Simulation summary

With PBE0, we obtain for C7H13ClN2O5 in No. 14 (under +3.6% shear between [001] and [010]) (remark: doubtful: the cell may not be fully relaxed) a computed energy gap of 6.91 eV.
With DFT-r2SCAN, we obtain for CsMgAlP2 in C2/m an E_form of -0.75 eV atom⁻¹.
With r2SCAN+D3(BJ), we obtain for FeBr4 in I-42m a unit-cell parameter a of 5.347 Å, a unit-cell parameter c of 10.55 Å, a density of 4.133 g/cc and a mean nearest-neighbor separation of 2.292 Å.
Calculations on Cu2ZnSnS4 in No. 82 with DFT-HSE06 yield a computed energy gap of 1.48 eV.
With PET-MAD-S 1.6 (machine-learned potential), we obtain for Sr2Au6Ge in Fm-3m a B_0 of 73 GPa.
Calculations on SrCaSe4 in No. 65 with DFT-PBEsol yield a density of states within about 0.4 eV of the Fermi energy of 0.346 states/eV per atom and a relative energy E_rel (reference: C2/m ordering) of -3.887 meV atom⁻¹.
Calculations on Al5NAs2Bi2 in R3m with rVV10 yield an average volume per atom of 24.6 Å³ per atom.
With DFT-PBEsol, we obtain for CoNiRu6 in Cmmm an average volume per atom of 13.1 Å³ per atom.
Calculations on Fe6Si in No. 166 (ferromagnetic) with DFT (LDA) yield a computed energy gap of 0.00 eV.
With DFT-PBEsol, we obtain for FeGaAl in No. 131 (remark: not the ground state) a density of states within about 0.2 eV of the Fermi energy of 0.717 states/eV per atom, a spin polarization near E_F of -40.79 %, a shear modulus (VRH average) of 67.25 GPa, an E_Hill of 170.8 GPa, a second-order elastic constant C11 of 234.3 GPa and a second-order elastic constant C12 of -4.62 GPa.
Calculations on K4Na2PBi in No. 187 with DFT-r2SCAN yield an average volume per atom of 34.8 Å³ per atom.
With mBEEF, we obtain for TaNi in No. 221 a density of states within about 0.2 eV of the Fermi energy of 1.274 states/eV per atom and an avg. Fermi velocity v_F of 3.523 10⁵ m/s.
With DFT-PBEsol, we obtain for FeNi3Ag in No. 63 an E_form of 0.16 eV atom⁻¹.
With r2SCAN+D3(BJ), we obtain for rhombohedral Se in No. 148 (at a pressure of 1.5 GPa) (remark: doubtful) a direction-averaged hole mass m_h (harmonic mean) of 1.793 m_e. Experiment gives Se (trigonal, P3121) at ambient pressure a hole mass of 1.4 m_e (density-of-states).
With EAM (force field), we obtain for Co3Ni2 in No. 164 a B_0 of 175 GPa.
With rVV10, we obtain for C3HClTe3 in No. 14 an E_form of 0.46 eV atom⁻¹.
With DFT-HSE06, we obtain for AlB2N2P in No. 156 a computed energy gap of 1.70 eV.
Calculations on Ag2GeS2Te in Imm2 (+4.5% shear strain between [001] and [100]) with PBE0-1/3 yield a computed direct gap E_g,dir of 2.260 eV.
With DFT-PBEsol, we obtain for Mg6S3SeTe2 in No. 8 an average volume per atom of 26.3 Å³ per atom.
Calculations on Cr3Pt12Al in No. 123 with PBEsol+SOC yield a density of states within about 0.4 eV of the Fermi energy of 0.961 states/eV per atom, a largest local magnetic moment (spin contribution) of 2.644 μ_B and a largest magnitude of the atomic orbital moment μ_L of 0.149 μ_B.
With DFT-r2SCAN, we obtain for Ag8In3 in No. 12 (under +1.2% shear between [100] and [010]) a mean nearest-neighbor separation of 2.915 Å, a smallest first-neighbour distance of silver of 2.904 Å and a distance from silver to the furthest atom in its first coordination sphere of 3.046 Å.
With DFT-r2SCAN, we obtain for Li3TaO4 in No. 6 (remark: doubtful: it includes the strain energy of another functional's geometry) a relative energy E_rel (reference: Pmn21 ordering) of 183.9 meV atom⁻¹.
With DFT-r2SCAN, we obtain for ScTlTe2O8 in No. 164 an E_form of -1.52 eV atom⁻¹.
Calculations on ZrTiO4 in No. 47 (-1.2% axial strain in the [010] direction) with PBE0 yield a computed energy gap of 4.18 eV. Experimentally, unstrained ZrTiO4 (alloy, Pbcn) has a band gap of 3.65 eV (diffuse reflectance at room temperature).